Computed values

Calculations on Ta4Fe2B (space group Fd-3m) with DFT (PBE) yield an atomic volume of 14.6 A^3/atom.
Calculations on CoK$_{2}$Te$_{2}$ (space group Ibam) (ISPIN = 1) with DFT (PBEsol) yield an atomic volume of 31.9 A^3/atom.
Experiment gives unstrained BaO3Ru (R-3m) a volume of 13.78 Å³/atom (diffraction). Calculations on nine-layer rhombohedral BaO$_{3}$Ru (+1% biaxial strain parallel to (0001)) with SevenNet-0 (machine-learned potential) yield an atomic volume of 14.5 A^3/atom.
Calculations on AlAs$_{2}$B$_{4}$N$_{3}$ (space group R3m) with DFT (PBEsol) yield an atomic volume of 9.9 A^3/atom.